Simulation summary

compound  symmetry  case  method  remark  result  experiment
SnNi₃Li₂O₈  C2/m, #12  -  r²SCAN+U  -  theoretical density 5.10 g/cm³; decomposition energy (negative if stable) 42 meV/atom  -
Ru₂TaSc  Fm3̄m, #225  -  DFT-PBEsol  -  B0 224 GPa  -
Al₃TiZr₂  P4/mmm, #123  -  DFT-r2SCAN  -  theoretical density 4.74 g/cm³; decomposition energy (negative if stable) 63 meV/atom; cohesion energy 4.92 eV/atom; Fermi-level density of states 0.73 per eV per atom  -
Zr₂MnCaO₆  R3, #146  (101̄1) face, on: cation  r²SCAN+U  with the NH3 split  energy of adsorption of NH₃ at a metal or metalloid ion site -1.31 eV  -
Rh4AlSi3  R3  (10-11) surface  the study of adsorption in HSE06 (starting from r²SCAN's structures)  on one of two sides that nearly tie  DFT-HSE06 adsorption energy of atomic sulfur -0.937 eV; HSE06 adsorption energy difference ΔE_H* − ΔE_S* 0.83 eV  -
In₂CdGeN₄  Pmn2₁, #31  (110) face  DFT-r2SCAN  -  surface energy σ 1.4 J/m2  -
MoBe₁₅O₁₆  Cm, #8  (021) face  DFT-r2SCAN  -  surface energy σ 0.9 J/m2  -
CuInCr4S8  F-43m  -  DFT-r2SCAN  -  average volume per atom 18 Å3/atom  -
DyCrO3  Pnma  -  r²SCAN+U  -  ΔEf -3.3 eV/atom  -
Pd2InSe3  P-3m1  (0001) surface  DFT-r2SCAN  -  oxygen adsorption energy calculated with the r²SCAN functional 2.11 eV; r2SCAN Ead(OH) 0.56 eV; r2SCAN adsorption energy of O relative to that of OH 1.55 eV  -
Ra₃Sb₂O₈  R3̄m, #166  (011̄5) face  DFT-r2SCAN  -  surface energy σ 0.5 J/m2  -
Mo₅Ta₇  P4/mmm, #123  -  DFT-r2SCAN  -  B0 231 GPa  -
Hf15TiO32  Cm  (10-1) surface  DFT-r2SCAN  -  surface energy σ 1.3 J/m2  -
La₂PbTe₄  I4̄2d, #122  -  DD-r²SCANH with spin-orbit coupling  -  calculated energy band gap 1.4 eV  -
1T-PtSe2  P-3m1  -  optB86b-vdW  -  net spin moment 0.0 μB per atom  -
CaNi4Sn2  I4/mcm  -  r²SCAN+rVV10  -  modulus of rigidity 37 GPa; modulus of elasticity 100 GPa  -
TbZnGe  P63/mmc  -  DFT-r2SCAN  -  average volume per atom 20 Å3/atom  -
monoclinic vanadium ditelluride  C2/m, #12  -  r²SCAN+rVV10  -  average volume per atom 26 Å3/atom  -
WO2ClF  Cc  -  r²SCAN+D4  -  vacuum-level shift from one side of a freestanding layer to the other 0.62 eV  -
Sc₂SiTe  R3̄m, #166  -  RPA on RPBE's orbitals, for r²SCAN+rVV10's lowest face  -  surface formation energy calculated within the random-phase approximation (RPA) 0.80 J/m2  -
MnV2O4  I41/a  -  r²SCAN+U  -  average volume per atom 11 Å3/atom  MnV2O4 (Fd-3m): volume 11.04 Å³/atom (diffraction)
beta-ZnNi  Pm3̄m, #221  -  r²SCAN+rVV10  the magnetic order is undecided  net spin moment 0.1 μB per atom  -
AlZr₃N  Cmcm, #63  -  DFT-r2SCAN  -  theoretical density 5.97 g/cm³; decomposition energy (negative if stable) -44 meV/atom; cohesion energy 6.19 eV/atom; Fermi-level density of states 0.51 per eV per atom  -
InMg₃  R3̄m, #166  (202̄5) face  r²SCAN+rVV10  -  surface energy σ 0.7 J/m2  -
La₃Si₂O  P1̄, #2  (100) face  r²SCAN+rVV10  -  surface energy σ 0.9 J/m2  -
Sc₅Te₃  P6₃/mcm, #193  -  r²SCAN+rVV10  -  ΔEf -1.0 eV/atom  -
ScZnKTe₃  Cmcm, #63  (041) face  DFT-r2SCAN  perhaps lowered by a distortion  surface energy σ 0.3 J/m2  -
Ba4GeP4  P-43n  (210) surface  r²SCAN+rVV10  may be polar  surface energy σ 0.8 J/m2  -
AuRbSeS₂  C2/c, #15  -  DFT-r2SCAN  -  calculated energy band gap 1.9 eV  -
Pd₁₃B₂  P1̄, #2  (111) face  DFT-r2SCAN  -  surface energy σ 1.7 J/m2  -
ZnMg₈Bi₄O₁₈  P3, #143  spin-restricted  DFT-r2SCAN  -  calculated energy band gap 0.4 eV  -
CdAuSb  F4̄3m, #216  (210) face  DFT-r2SCAN  -  work function 4.4 eV  -